DFT results

cotunnite-type SrH2 (space group #62) by optB88-vdW -> average volume per atom 14.7 Å³/atom [measured: volume = 14.93 Å³/atom (293 K, diffraction)]
PdSe (space group #135) by OFR2 -> average volume per atom 19.7 Å³/atom [measured: volume = 19.50 Å³/atom (153 K, diffraction)]
CuAl2-type Mn2B by HSE06+D3 -> average volume per atom 10.9 Å³/atom [measured: volume = 9.29 Å³/atom (diffraction)]
NaCl-type TmAs by revPBE+D3 -> average volume per atom 22.5 Å³/atom [measured: volume = 23.28 Å³/atom (diffraction)]
Hf2Au (space group #139) by revPBE -> average volume per atom 21.0 Å³/atom [measured: volume = 20.19 Å³/atom (diffraction)]
BiCu3O2(SeO3)2Cl (space group Pmmn) by r2SCAN+U+rVV10 -> average volume per atom 14.6 Å³/atom [measured: volume = 14.73 Å³/atom (diffraction)]
TbB4 (space group P4/mbm) by revPBE+D3 -> average volume per atom 9.9 Å³/atom [measured: volume = 10.25 Å³/atom (diffraction)]
antifluorite Rb2S (space group Fm-3m) by PET-OMATPES (a learned potential that was trained on r2SCAN), at its own relaxed structure and not DFT's -> average volume per atom 39.3 Å³/atom [measured: volume = 37.31 Å³/atom (diffraction)]
Heusler Ru2HfSn (space group #225) by OFR2 -> average volume per atom 16.2 Å³/atom
thiospinel CuV2S4 by rVV10 -> average volume per atom 17.4 Å³/atom
CsCl-type ScPt by r2SCAN+rVV10 -> average volume per atom 17.5 Å³/atom [measured: volume = 17.48 Å³/atom (diffraction)]
B4C (space group #8) by HSE06+D3 -> average volume per atom 7.0 Å³/atom
NbAu2 (space group #191) by PBE -> average volume per atom 17.5 Å³/atom [measured: volume = 16.69 Å³/atom (diffraction)]
Cs2Hg6S7 (space group #102) by r2SCAN0 -> average volume per atom 27.7 Å³/atom [measured: volume = 27.62 Å³/atom (215 K, diffraction)]
Sb2O5 (space group C2/c) by HSEsol -> average volume per atom 11.2 Å³/atom [measured: volume = 11.37 Å³/atom (diffraction)]
weissbergite (TlSbS2) (space group #2) by OFR2 -> average volume per atom 26.6 Å³/atom [measured: volume = 26.66 Å³/atom (diffraction)]
gamma-CuTi-type TiAg by r2SCAN0 -> average volume per atom 17.1 Å³/atom [measured: TiAg (P4/mmm): volume = 17.17 Å³/atom (diffraction)]
α-KYbW2O8 by LDA -> average volume per atom 12.4 Å³/atom
Ba4Ru3O10 (space group #64) by PBE+D3 -> average volume per atom 14.7 Å³/atom
KAsSe2 (space group #9) by optB88-vdW -> average volume per atom 30.8 Å³/atom [measured: KAsSe2 (P1): volume = 30.79 Å³/atom (diffraction)]
UO (space group Fm-3m) by r2SCAN -> average volume per atom 14.5 Å³/atom [measured: volume = 14.89 Å³/atom (diffraction)]
cubic Laves phase YRh2 by vdW-DF-cx -> average volume per atom 17.2 Å³/atom [measured: volume = 17.49 Å³/atom (diffraction)]
PbCrO4 (space group #14) by B3LYP -> average volume per atom 15.9 Å³/atom [measured: volume = 14.62 Å³/atom (diffraction)]
CsYZnSe3 (space group #63) by revTPSS -> average volume per atom 30.4 Å³/atom [measured: volume = 29.82 Å³/atom (153 K, diffraction)]